Simulation summary

Crystal	Space group	System	observed	Theory	Remark	Result
trigonal S<sub>6</sub>Sn<sub>2</sub>V	P-3m1	biaxial ε<sub>∥</sub> = +2%, (0001) plane	-	PBE+D3(BJ)	-	net magnetic moment μ 0.1 μB/atom
Sn3Ge2SiN8	C2/m	-1% uniaxial strain along [001]	-	DFT (PBEsol)	doubtful	hole conductivity effective mass (directional harmonic mean) 0.941 mₑ
Cr2MoN3	P-62m	P-62m order with 42% unlike pairs	-	DFT (PBE)	doubtful	cell volume per atom 9 Å3/atom
monoclinic Ba<sub>2</sub>BiO<sub>6</sub>Ta	-	biaxial ε<sub>∥</sub> = -1.5%, (100) plane	-	DFT (PBEsol)	-	maximum distance from Bi to its first-shell neighbors 2.370 Å; strain perpendicular to the (100) plane 1.063 %
tetragonal Hf<sub>2</sub>N<sub>3</sub>Nb	I4/mmm	-	-	r2SCAN meta-GGA	doubtful	D(E) averaged from about 0.4 eV below to about 0.4 eV above E<sub>F</sub> 0.348 states/eV per atom
hexagonal CsO<sub>9</sub>W<sub>3</sub>	P6/mmm	-	-	DFT (PBE)	-	D(E) averaged from about 0.4 eV below to about 0.4 eV above E<sub>F</sub> 0.122 states/eV per atom
orthorhombic ordered RbSnCl<sub>1.5</sub>I<sub>1.5</sub>	Pmmm	under 0.5 GPa pressure	-	HSE06 hybrid DFT	-	calculated band gap 0.6 eV
tetragonal LaAlO<sub>3</sub> (lanthanum aluminium oxide)	I4/mcm	-	LaAlO3 (Pm-3m): volume = 11.08 Å³/atom (diffraction)	MACE-MPA-0 (machine-learned potential)	-	cell volume per atom 11 Å3/atom
cubic zinc monoselenide	-	-	formation enthalpy = -0.846 eV/atom	PBE+D3(BJ)	-	heat of formation -0.7 eV/atom
HgZnBr4	-	sheet	-	DFT (PBE)	-	calculated minimum direct energy gap 2.106 eV
orthorhombic CoGeNiSi	Pmc2<sub>1</sub>	-1% strain applied along the [001] axis	-	DFT (PBEsol)	-	D(E) averaged from about 0.2 eV below to about 0.2 eV above E<sub>F</sub> 0.354 states/eV per atom; ΔE vs. the undeformed cell 0.570 meV/atom; uniaxial stress (tension positive) -1.034 GPa
trigonal SSe<sub>5</sub>Sn<sub>3</sub>	P3m1	-	-	optB88-vdW	-	lowest q = 0 optical phonon frequency ν<sub>opt</sub> (minus sign if imaginary) 20.86 cm-1
orthorhombic Fe<sub>2</sub>GaN<sub>3</sub>	Imm2	biaxial ε<sub>∥</sub> = -1.2%, (100) plane	-	DFT (PBE)	-	D(E) averaged from about 0.2 eV below to about 0.2 eV above E<sub>F</sub> 0.537 states/eV per atom; ΔE vs. the undeformed cell 3.202 meV/atom; average in-plane stress (tensile positive) -4.187 GPa
rhombohedral Ni<sub>5</sub>Pd	R32	ferromagnetic order	-	DFT (PBE)	-	heat of formation 0.1 eV/atom
rhombohedral ordered In<sub>0.5</sub>Ga<sub>1.5</sub>O<sub>3</sub>	R3	-	In0.5Ga1.5O3 (alloy, monoclinic beta-Ga2O3 type (dominant), C2/m): band gap = 4.55 eV (film)	HSE06@PBE	-	calculated band gap 3.8 eV
Nb2Se5	I4/mmm	at 6 GPa	-	CHGNet 0.3.0 (machine-learned potential)	-	cell volume per atom 26 Å3/atom
monoclinic ordered TaW<sub>0.25</sub>Mo<sub>0.75</sub>N<sub>2</sub>	C2/m	biaxial ε<sub>∥</sub> = +1.5%, (010) plane	-	PET-OMat-S (machine-learned potential)	-	ΔE vs. the undeformed cell 9.884 meV/atom; average in-plane stress (tensile positive) 9.929 GPa
cubic CoGeMnNi	F-43m	-	-	rVV10	-	D(E) averaged from about 0.2 eV below to about 0.2 eV above E<sub>F</sub> 0.964 states/eV per atom; mean magnitude of the group velocity on the Fermi surface 2.805 10⁵ m/s; electron spin polarization in an energy window around E<sub>F</sub> -45.92 %; maximum atom-resolved spin moment 3.254 μ_B
rhombohedral Pd<sub>2</sub>SiTeY<sub>2</sub>	R3m	-	-	DFT (PBEsol)	doubtful: the gap is so narrow that the bands may be inverted	m<sub>e</sub>* 0.39 mₑ
Zr2MoRu3Si3	Amm2	-	-	DFT (PBEsol)	-	heat of formation -0.8 eV/atom
BiSbTe3	P21/m	+1% biaxial strain in the (001) plane, other dimensions held	-	r²SCAN+D4	-	calculated minimum direct energy gap 0.367 eV
tetragonal Ga<sub>2</sub>NP	P-4m2	-	-	r2SCAN meta-GGA	-	elastic-constant Debye temperature T<sub>D</sub> 511.3 K
Fe9PtPd2	P4/mmm	+0.5% biaxial strain in the (001) plane	-	DFT (PBEsol)	-	net magnetic moment μ 2.1 μB/atom
Sc2O3	P6/mmm	-	Sc2O3 (phase not stated): static permittivity = 14 (single crystal, 298 K, 50 Hz to 50 kHz)	DFT (PBEsol)	-	static dielectric constant ε<sub>0</sub> 14
ZrTi2N3	I4/mmm	+1% biaxial strain in the (001) plane	-	DFT (PBE)	-	calculated band gap 0.0 eV
cubic BSc<sub>3</sub>Sn	Pm-3m	using the Sc<sub>3</sub>BPb cell parameters	-	DFT (PBEsol)	-	average nearest-neighbor distance ⟨d<sub>NN</sub>⟩ 2.507 Å; average distance from the Sn site to its 12 nearest neighbors 3.274 Å
trigonal C<sub>3</sub>Ge<sub>3</sub>Si<sub>4</sub>Sn<sub>2</sub>	P3m1	under 1 GPa pressure	-	vdW-DF-cx	-	D(E) averaged from about 0.4 eV below to about 0.4 eV above E<sub>F</sub> 0.263 states/eV per atom
PdPtSn2	Pmn21	on the lattice of PdNiSn2	-	SCAN	-	D(E) averaged from about 0.2 eV below to about 0.2 eV above E<sub>F</sub> 0.215 states/eV per atom
cubic caesium lead bromide	-	applied [001]–[110] shear of +2.25%	-	DFT (PBEsol)	doubtful: the result may have an error that comes from the set-up or the analysis	m<sub>e</sub>* 0.21 mₑ
monoclinic Al<sub>3</sub>B<sub>3</sub>N<sub>5</sub>Sb	Cm	-	-	PET-MAD-S 1.6 (machine-learned potential)	-	heat of formation -0.7 eV/atom
CSnTi<sub>2</sub> MAX phase	-	-	-	DFT (PBEsol)	-	heat of formation -0.8 eV/atom
tetragonal ordered Rb<sub>0.5</sub>K<sub>0.5</sub>Cl	P4/mmm	-0.8% strain applied along the [001] axis	-	PBE+SOC	-	calculated minimum direct energy gap 4.998 eV